RhCoPt2 in C2/m, +2% axial strain in the [001] direction by DFT (LDA) => near-Fermi-level density of states (DOS, window half-width ≈ 0.2 eV) 1.566 states/eV per atom, mean Fermi speed 2.822 10⁵ m/s, spin polarisation of the electronic states near the Fermi level -8.49 %, largest atomic spin magnetic moment 1.795 μ_B
Hf2NS in P4/mmm by DFT (LDA) => near-Fermi-level density of states (DOS, window half-width ≈ 0.2 eV) 0.515 states/eV per atom, mean Fermi speed 8.133 10⁵ m/s
WMoS4, free-standing 2D crystal, uniaxially strained in-plane by +1.5%, normal to a shortest lattice vector by DFT-PBE => work function Φ 5.79 eV
SnSi2Ge3 in P3m1, -1% axial strain in the [1-100] direction by revPBE => near-Fermi-level density of states (DOS, window half-width ≈ 0.2 eV) 0.012 states/eV per atom
YbMn2SbBi in P3m1, -0.8% axial strain in the [0001] direction by DFT-PBEsol (remark: 4f moments left out) => net magnetization 0.00 μB per atom
TaNbO5 in C2/m by PBE+U => calculated direct gap Eg,dir 1.677 eV
Ge2V2Te5 in P-3m1, biaxial ε∥ = -1.5%, (0001) plane by DFT (LDA) => net magnetization 0.45 μB per atom
In3P2As in P3m1 by PBE+D3(BJ) => volume 26.7 Å³ per atom
KSbSe2 in P2/c, biaxial ε∥ = -4.5%, (100) plane by DFT-PBE => volume 32.7 Å³ per atom [experiment: unstrained KSbSe2 (P-1): volume = 30.48 Å³/atom (diffraction)]
Pb3Ge3WO12 in R3, +1% biaxial strain in the (0001) plane by PET-OMat-S (machine-learned potential) => energy relative to the unstrained structure 0.542 meV per atom, average in-plane stress (σxx + σyy)/2 (tensile > 0) 0.431 GPa
titanium in Fm-3m by DFT-PBEsol => density 4.792 g cm⁻³, ⟨dNN⟩ 2.863 Å, unit-cell parameter a 4.048 Å, average distance from the Ti site to its 12 nearest neighbors 2.863 Å [experiment: Ti (fcc, Fm-3m): a = 4.116 Å (film, nanostructure, nanocrystalline, ECR plasma sputtered on NaCl, X-ray and electron diffraction); Ti (phase not stated): density = 4510 kg/m³ (100 K)]
β-BiI in C2/m, +3.6% biaxial strain in the (100) plane, other dimensions held by PBE+D3(BJ) => calculated Eg 0.32 eV [experiment: BiI (C2/m): band gap = 0.12 eV (at 316 K, by angle-resolved photoemission, on a single crystal)]
In4Sb3P in P-43m by PET-OMAD-S (machine-learned potential) => empirically estimated Vickers hardness 2.975 GPa, longitudinal wave velocity of the polycrystalline aggregate 3.642 km/s, polycrystalline transverse sound velocity 1.886 km/s, Debye temperature from elastic wave velocities 197.9 K
CaF2-type cobalt disilicide, biaxial ε∥ = +1%, (001) plane by RPBE => minimum optical phonon frequency ω_min at the Γ point (imaginary modes negative) 307.2 1/cm
magnesium sulphide in P63mc, biaxial ε∥ = -1.2%, (0001) plane by DFT (LDA) => unit-cell parameter a 3.925 Å, c 12.99 Å, density 2.160 g cm⁻³, ⟨dNN⟩ 2.412 Å, shortest Mg–X distance (X in the first shell) 2.410 Å, maximum distance from Mg to its first-shell neighbors 2.426 Å [experiment: unstrained MgS (Fm-3m): density = 2.68 g/cm³ (pycnometry)]
Lu2ZnS4 in Fd-3m by DFT-PBE (remark: doubtful) => direction-averaged optical dielectric constant 6.397, polarization-averaged long-wavelength refractive index 2.529
Mn4AuZn3 in P4/mmm, +0.5% axial strain in the [100] direction by DFT-PBE => volume 14.5 Å³ per atom
Sr2BiNbO6 in P4/mmm by MS2 => near-Fermi-level density of states (DOS, window half-width ≈ 0.2 eV) 0.137 states/eV per atom
51R-silicon carbide in R3m by PET-OMat-S (machine-learned potential) => volume 10.5 Å³ per atom [experiment: volume = 10.34 Å³/atom (51-layer polytype, diffraction)]
indium bismuthide in Pmmn, biaxial ε∥ = -1%, (001) plane by DFT-PBEsol => maximum distance from In to its first-shell neighbors 3.401 Å, strain perpendicular to the (001) plane 0.901 %
L12 AuCu3 in Pm-3m by revPBE => volume 13.8 Å³ per atom [experiment: volume = 13.08 Å³/atom (diffraction)]
YScLa2O6 in P-3m1 by MACE-MPA-0 (machine-learned potential) => elastic stiffness c44 34.76 GPa, Poisson's ratio νH in the Hill approximation 0.407
ReSSe, sheet by DFT-PBE => work function Φ 4.44 eV
In4YAs3N8 in P3m1 by revTPSS => near-Fermi-level density of states (DOS, window half-width ≈ 0.4 eV) 0.105 states/eV per atom
LiV2O4 in Fd-3m, started as Imma by vdW-DF => near-Fermi-level density of states (DOS, window half-width ≈ 0.4 eV) 0.654 states/eV per atom, spin polarisation of the electronic states near the Fermi level 90.66 %, largest atomic spin magnetic moment 1.411 μ_B, relative energy E_rel (reference: P21/m structure) -58.62 meV per atom
VW2Ge3Si3 in Cm, biaxial ε∥ = -4.5%, (001) plane by PET-MAD-S 1.6 (machine-learned potential) => volume 12.9 Å³ per atom
rhodochrosite (manganese(II) carbonate) in R-3c, (10-10)-plane biaxial strain: +2%, cell clamped out of plane by DFT-PBEsol => largest atomic spin magnetic moment 4.477 μ_B, energy relative to the unstrained structure 5.143 meV per atom, average in-plane stress (σxx + σyy)/2 (tensile > 0) 4.339 GPa [experiment: unstrained MnCO3 (calcite, R-3c): ordered moment = 5 μB (for Mn)]
Hf2S3Se in Cm by PET-MAD-S 1.6 (machine-learned potential) (remark: doubtful: it includes the strain energy of another functional's geometry) => ΔEf -1.51 eV/atom
arsenic(III) oxide, free-standing 2D crystal by PBE+D3 => ionization potential 6.05 eV
PtCo6CuAl8 in Pmmm by DFT (LDA) => density 7.419 g cm⁻³, ⟨dNN⟩ 2.445 Å, unit-cell parameter a 2.790 Å, lattice constant b 5.573 Å, c 11.92 Å, average distance from the Co site to its 8 nearest neighbors 2.428 Å
In6P5As in Cm, +2% uniaxial strain along [001] by DFT-PBEsol => unit-cell parameter a 7.242 Å, lattice constant b 12.43 Å, c 7.373 Å, density 4.902 g cm⁻³, ⟨dNN⟩ 2.552 Å, shortest As–X distance (X in the first shell) 2.611 Å
Cd3Mg5S8 in P3m1 by DFT-PBE => directionally averaged hole effective mass (harmonic mean) 0.606 m_e